Simulation summary

DFT-r2SCAN gives Y2CoPdC (P4/mmm) a mean atomic volume of 17.6 Å3/atom. rev-vdW-DF2 predicts that MgB2GeN4 (I-42m, No. 121) (+1.2% [100] uniaxial strain) has a mean atomic volume of 8.7 Å3/atom. DFT-HSE06 predicts that SnNb4C2P (P-6m2, No. 187) has a mean atomic volume of 14.6 Å3/atom. SCAN predicts that NaBeAs (P4/nmm) has a mean atomic volume of 17.2 Å3/atom. In the lab, NaBeAs (P63/mmc) shows a volume of 18.85 Å³/atom (diffraction). DFT-PBEsol gives Ag2BaSi2 (I4/mmm, No. 139) (+2% equibiaxial strain in (110)) a mean atomic volume of 21.4 Å3/atom. DFT (LDA) predicts that ZnPtHfMg (F-43m, No. 216) (-1.5% equibiaxial strain in (001)) has a mean atomic volume of 15.9 Å3/atom. SCAN+rVV10 predicts that SrCsCO3F (P-6m2, No. 187) has a mean atomic volume of 17.3 Å3/atom. SCAN+rVV10 gives tetragonal LaVO4 (I41/amd) (at 1.5 GPa) a mean atomic volume of 14.8 Å3/atom. Experimentally, LaVO4 (P21/c) at ambient pressure has a volume of 13.90 Å³/atom (293 K, diffraction). r2SCAN+D3(BJ) gives MoSbBi (I4/mmm, No. 139) (+0.5% equibiaxial strain in (001)) a mean atomic volume of 25.2 Å3/atom. OFR2 gives Al3Ta (P4/mmm, No. 123) a mean atomic volume of 16.3 Å3/atom. Experiment gives Al3Ta (I4/mmm) a volume of 15.75 Å³/atom (293 K, diffraction). DFT-PBEsol gives Rb2BaThSe4 (P2/m) a mean atomic volume of 34.5 Å3/atom. DFT-PBEsol predicts that AgCuIn2Te4 (I-4) (at 4 GPa) has a mean atomic volume of 29.1 Å3/atom. r2SCAN+D3(BJ) gives YLa3O8 (Cm, No. 8) a mean atomic volume of 14.7 Å3/atom. DFT-PBEsol predicts that Zn2HgSe3 (Cc, No. 9) has a mean atomic volume of 24.3 Å3/atom. DFT-PBEsol gives δ-SnAu (-1.2% equibiaxial strain in (0001)) a mean atomic volume of 22.2 Å3/atom. As measured, unstrained SnAu (P63/mmc) has a volume of 22.35 Å³/atom (diffraction). rVV10 predicts that Al4TeSeS2 (R3m) (at 4 GPa) has a mean atomic volume of 23.2 Å3/atom. DFT-PBEsol predicts that CdGeN2 (I-42d) has a mean atomic volume of 13.0 Å3/atom. DFT-HSE06 predicts that Ag3CoAl4 (P4/mmm) has a mean atomic volume of 15.3 Å3/atom. EAM (force field) gives PtTi2 (I4/mmm, No. 139) a mean atomic volume of 16.9 Å3/atom. DFT-HSE06 predicts that Ca3Li2Zn2P4 (P-3m1) has a mean atomic volume of 19.2 Å3/atom. DFT-PBEsol gives Zr2Si (I4/mcm) (+0.8% biaxial strain in the (001) plane) a mean atomic volume of 19.1 Å3/atom. In the lab, unstrained Zr2Si (I4/mcm) shows a volume of 19.29 Å³/atom (diffraction). PET-OMat-S (machine-learned potential) gives Li3Ti2Hf (P4/mmm, No. 123) a mean atomic volume of 16.8 Å3/atom. DFT (LDA) gives Ni2LaP2 (I4/mmm, No. 139) (+2% equibiaxial strain in (001)) a mean atomic volume of 14.9 Å3/atom. In experiments on unstrained Ni2LaP2 (I4/mmm), the volume is 15.47 Å³/atom (diffraction). r2SCAN-L gives CuRu2W (Fm-3m, No. 225) a mean atomic volume of 14.0 Å3/atom. r2SCAN+D4+SOC predicts that cinnabar (HgS) (P3_221, No. 154) has a mean atomic volume of 24.4 Å3/atom. Experiment gives it a volume of 23.55 Å³/atom (diffraction). DFT-HSE06 gives In2ZnNi6Sc3 (Immm, No. 71) a mean atomic volume of 14.7 Å3/atom. vdW-DF2 gives ZnAl2SnO6 (P-3m1) (+1.6% biaxial strain in the (0001) plane) a mean atomic volume of 12.3 Å3/atom. vdW-DF2 predicts that Mg2SeTe (P4/mmm) has a mean atomic volume of 25.9 Å3/atom. DFT-r2SCAN predicts that A15 V3Si (Pm-3n) has a mean atomic volume of 12.8 Å3/atom. Measurements on V3Si (Pm-3n) find a volume of 13.03 Å³/atom (diffraction). r2SCAN+SOC predicts that MAX-phase Nb2GeC has a mean atomic volume of 14.4 Å3/atom. r2SCAN-L predicts that AuPt2 (P-3m1) has a mean atomic volume of 16.4 Å3/atom. DFT-HSE06 predicts that BaSrAu4Ag2Zn4 (C2/m) (at 1.5 GPa) has a mean atomic volume of 21.4 Å3/atom.